Simulation summary

1. C7H11NO4 (space group P21, no. 4): rVV10 (remark: doubtful) effective mass of electrons 3.73 m0
2. AgSc4AlSe8 (space group P-42m, no. 111), -1.2% strain applied along the [100] axis: PBEsol atomic volume 27.4 Å³/atom
3. Nb2Al (space group I4/mmm, no. 139), using the Nb2In cell parameters: OFR2 calculated band-gap energy 0.00 eV; vs experiment: unstrained Nb2Al (P42/mnm): band gap = 0 eV (a metal, no gap)
4. La2CdPtO6 (space group R-3, no. 148): evGW@r2SCAN (remark: doubtful: differences from other cells or methods may come from unequal k-meshes, smearings or other settings) calculated band-gap energy 4.08 eV